First-principles data

Task: estimate the MACE-MPA-0 (machine-learned potential) result for TiNbN2 (C2/m, No. 12) (-1% biaxial strain in the (001) plane).
Answer: V/N 10 Å³ per atom

Task: estimate the SevenNet-0 (machine-learned potential) result for ordered K0.5Li0.5Ta0.75Nb0.25O3 (R3, No. 146).
Answer: elastic stiffness c11 101.0 GPa, elastic stiffness c12 78.11 GPa, elastic stiffness c13 40.25 GPa, elastic stiffness c33 195.1 GPa and elastic stiffness c44 -309.9 GPa

Task: estimate the PET-OMat-S (machine-learned potential) result for InAuSb2 (P3m1) (on the lattice of InGaSb2).
Answer: elastic stiffness c44 2.23 GPa

Q: What does EAM (force field) give for TiW (Cmmm, No. 65) (-3% biaxial strain in the (001) plane, other dimensions held)?
A: The lowest zone-center optical phonon frequency (negative if imaginary) is 108.2 cm-1.

Task: estimate the rSCAN result for GaTaC2 (P3m1, No. 156) (remark: doubtful: it includes the strain energy of another functional's geometry).
Answer: enthalpy of formation 0.2 eV/atom

Q: What does DFT-PBEsol give for ZrGe3O8 (Immm, No. 71)?
A: The reciprocal of the direction-averaged inverse hole effective mass is 1.552 mₑ.

Q: What does DFT-PBEsol give for VWO5 (Amm2, No. 38)?
A: The V/N is 12 Å³ per atom.

Q: What does optB88-vdW give for ordered WSe0.25Te1.75 (P3m1, No. 156) (remark: doubtful)?
A: The reciprocal of the direction-averaged inverse hole effective mass is 1.294 mₑ.

Task: estimate the PET-MAD-S 1.6 (machine-learned potential) result for WS3 (Pm-3m, No. 221).
Answer: G_Hill 32.47 GPa, Young's modulus E in the Hill approximation 89.37 GPa, elastic stiffness c11 242.2 GPa, elastic stiffness c12 59.38 GPa, elastic stiffness c44 13.39 GPa and isotropic Poisson ratio (VRH) 0.376

Q: What does DFT-PBE give for B1 LiCl (-2% uniaxial strain along [111]) (remark: without LO-TO splitting)?
A: The highest phonon wavenumber at q = 0 (without LO–TO splitting) is 187 cm-1.
As measured, LiCl (Fm-3m) has a highest zone-centre phonon of 201 cm⁻¹ (film, far-infrared transmission).

Task: estimate the DFT-PBEsol result for a nanosheet of ordered W0.5Mo0.5Se2 (+2.4% uniaxial strain in its plane, at right angles to a shortest lattice vector).
Answer: resulting in-plane strain in the transverse direction -0.422 %

Q: What does DFT-PBE give for Cd3Zn3S5Te (P3m1, No. 156)?
A: The enthalpy of formation is -0.6 eV/atom.

Task: estimate the PBE0 result for Mg3SSe2 (I-4m2, No. 119).
Answer: calculated band gap 4.5 eV

Q: What does DFT-r2SCAN give for SiGe (P1) (at 10 GPa)?
A: The lowest zone-center optical phonon frequency (negative if imaginary) is 92.70 cm-1.

Q: What does SevenNet-l3i5 (machine-learned potential) give for ordered PdNiGe0.5Si1.5 (Pm, No. 6) (+1% biaxial strain in the (001) plane)?
A: The E_strain is 1.054 meV/atom and the average in-plane stress (σxx + σyy)/2 (tensile > 0) is 1.210 GPa.

Q: What does DFT-PBE give for LiH2OCl (Cmcm, No. 63) (-0.75% biaxial strain in the (100) plane) (remark: without LO-TO splitting)?
A: The highest phonon wavenumber at q = 0 (without LO–TO splitting) is 3374 cm-1.

Task: estimate the PET-OMAD-S (machine-learned potential) result for HfWO5 (I4mm, No. 107).
Answer: V/N 19 Å³ per atom

Task: estimate the PBE+D3(BJ) result for W2Mo2SSe7 (P3m1).
Answer: calculated band gap 0.7 eV

Task: estimate the Stillinger-Weber (force field) result for CdZn2Te3 (I-4m2, No. 119) (+3% shear strain between [001] and [110]).
Answer: E_strain 1.873 meV/atom and shear stress component 0.695 GPa

Task: estimate the DFT-PBEsol result for MnCo2Ni3 (C2/m).
Answer: theoretical density 9.000 g cm⁻³, mean nearest-neighbor separation 2.426 Å, length of lattice vector a 7.896 Å, unit-cell parameter b 3.479 Å, c-axis length 4.963 Å and interaxial angle β in the conventional cell 109.2 °

Q: What does PBE+D3(BJ) give for TiPtS4 (P2/m) (at 1.5 GPa)?
A: The first-shell Ti bond distance (max.) is 2.430 Å and the relative change in volume ΔV/V0 is -3.247 %.

Q: What does HSEsol give for LaRhO3 (R-3c)?
A: The calculated band gap is 2.2 eV.
As measured, LaRhO3 (Pnma) has a band gap of 1.6 eV.

Task: estimate the r2SCAN0 result for ordered WSe1.25Te0.75 (Cm, No. 8).
Answer: calculated minimum direct energy gap 1.978 eV

Q: What does EAM (force field) give for CoAgAl (P3m1, No. 156) (remark: without LO-TO splitting)?
A: The highest phonon wavenumber at q = 0 (without LO–TO splitting) is 277 cm-1.

Q: What does DFT-PBEsol give for CaAl2HfO6 (P4/mmm) (on the lattice of SrAl2HfO6) (remark: doubtful)?
A: The reciprocal of the direction-averaged inverse hole effective mass is 0.807 mₑ.

Q: What does PBE+D3(BJ) give for TeSe5 (C2, No. 5)?
A: The shortest Te–neighbor distance in the first coordination shell is 2.620 Å and the first-shell Te bond distance (max.) is 2.640 Å.

Q: What does DFT-PBE give for CuSbTe2 (R3m) (remark: doubtful)?
A: The length of lattice vector a is 4.429 Å and the c-axis length is 23.06 Å.

Q: What does PBEsol+D3 give for cubic perovskite BaGeO3 (started as C2/m) (remark: doubtful: it includes the strain energy of another functional's geometry)?
A: The enthalpy of formation is -2.3 eV/atom.

Task: estimate the DFT-PBE result for Pr3MnBi5 (P63/mcm).
Answer: V/N 30 Å³ per atom
In the lab, Pr3MnBi5 (P63/mcm) shows a volume of 28.43 Å³/atom (193 K, diffraction).

Task: estimate the MACE-MPA-0 (machine-learned potential) result for a sheet of PdTe2 (+2% biaxial strain in its plane).
Answer: E_strain 5.930 meV/atom and average in-plane stress σ2D (+ tensile, − compressive) 0.701 N/m

Task: estimate the DFT-PBE result for AgCu2Co2 (R3m, No. 160).
Answer: average DOS within approximately ±0.2 eV of the Fermi level 0.928 states/eV per atom, spin polarization P close to the Fermi level -66.49 %, largest single-site spin moment (m_max) 1.728 μ_B, isotropically averaged Drude plasma energy 6.405 eV, bare in-plane plasma frequency ωp,ab 6.568 eV and free-carrier plasma energy in the c direction 6.067 eV

Q: What does DFT-HSE06 give for ordered Al0.5In0.5CuO2 (P-3m1, No. 164) (-2.4% biaxial strain in the (0001) plane, other dimensions held)?
A: The calculated minimum direct energy gap is 3.474 eV.